Simulation summary

Q: What does DFT (LDA) give for a (11-20) slab of AsGa2In3P4 (R3m) (thickness t = 8.2 Å)?
A: The E_vac − E_VBM is 5.3 eV.

Experiment gives CsI (Pm-3m) an ionisation energy of 6.45 eV (photoelectric threshold).
Q: What does HSE06@PBE give for the (001) surface of CsI (Fm-3m) (3.8 Å film)?
A: The E_vac − E_VBM is 6.0 eV.

Task: estimate the DFT (LDA) result for a (11-20) slab of Al2CS (R3m) (thickness t = 10.4 Å).
Answer: E_vac − E_VBM 4.8 eV

Task: estimate the DFT-PBEsol result for the (11-20) surface of ZnZrO3 (R3c) (10.6 Å film).
Answer: E_vac − E_VBM 6.8 eV

Experimentally, O2Si (amorphous) has an ionisation energy of 9.4 eV.
Q: What does HSE06@PBE give for a (0001) slab of alpha-quartz O2Si (thickness t = 5.5 Å)?
A: The E_vac − E_VBM is 9.7 eV.

Q: What does HSE06@PBE give for the (010) surface of YInB2N4 (Cm) (7.2 Å film)?
A: The E_vac − E_VBM is 5.0 eV.

Task: estimate the DFT-PBEsol result for a (11-20) slab of Cd2IP (R3m) (thickness t = 6.5 Å).
Answer: E_vac − E_VBM 5.4 eV

Q: What does DFT-HSE06 give for a (111) film of SrH2 (about 10 Å thick, with Br for the outermost H)?
A: The E_vac − E_VBM is 7.3 eV.

Task: estimate the HSEsol result for a nanosheet of Sb4Se3Te3 (remark: doubtful).
Answer: E_vac − E_VBM 5.3 eV

Task: estimate the DFT (LDA) result for a (010) slab of CdMgS4Zn2 (Cm) (thickness t = 7.8 Å).
Answer: E_vac − E_VBM 6.5 eV

Q: What does HSE06@PBE give for the (11-20) surface of MgZnSe2 (R3m) (8.3 Å film)?
A: The E_vac − E_VBM is 6.6 eV.

Task: estimate the DFT-r2SCAN result for a (001) slab of open-framework Si (Si24) (H-capped slab of thickness 12.7 Å).
Answer: E_vac − E_VBM 4.5 eV

Q: What does HSEsol give for a nanosheet of SSeW (R3m) (number of layers: 1) (remark: doubtful)?
A: The E_vac − E_VBM is 5.5 eV.

Q: What does DFT-HSE06 give for a (100) slab of Al2AsP (P-4m2) (thickness t = 17.9 Å)?
A: The E_vac − E_VBM is 5.9 eV.

Task: estimate the DFT-PBEsol result for a (11-20) slab of GaInN3Sc (P3m1) (thickness t = 6.3 Å).
Answer: E_vac − E_VBM 4.6 eV

Task: estimate the TPSS result for a (010) slab of AsBaBr (Cc) (thickness t = 9.8 Å) (remark: doubtful: the cells may differ in a second way, such as a distortion that only some of them made, so their differences needn't come from the stated change).
Answer: E_vac − E_VBM 3.5 eV

Task: estimate the DFT (LDA) result for a (11-20) slab of AlN4ScY2 (R3m) (thickness t = 6.5 Å).
Answer: E_vac − E_VBM 3.2 eV

Q: What does DFT-r2SCAN give for a (010) slab of AsIn4P2Sb (Cm) (thickness t = 6.6 Å)?
A: The E_vac − E_VBM is 5.2 eV.

Q: What does DFT-PBEsol give for the (110) surface of rock-salt CaTe (Fm-3m) (8.9 Å film)?
A: The E_vac − E_VBM is 4.4 eV.

Task: estimate the DFT-PBEsol result for the (11-20) surface of ScAuGe (P63mc) (8.6 Å film).
Answer: E_vac − E_VBM 4.2 eV

Task: estimate the DFT (LDA) result for a nanosheet of Mo2Se3Te (Cm) (thickness of 2 layers) (remark: doubtful).
Answer: E_vac − E_VBM 4.7 eV

Q: What does DFT-PBE give for the (11-20) surface of Ga2AsSb (P3m1) (6.3 Å film)?
A: The E_vac − E_VBM is 5.0 eV.

Q: What does r2SCAN+rVV10 give for a nanosheet of MoTe4W (Pmmn) (thickness of 2 layers)?
A: The E_vac − E_VBM is 4.9 eV.

Experiment gives the (110) surface of GaP (F-43m) an ionisation energy of 6.01 eV ((110) face).
Q: What does DFT-PBEsol give for a (110) slab of cubic GaP (thickness t = 3.9 Å)?
A: The E_vac − E_VBM is 5.6 eV.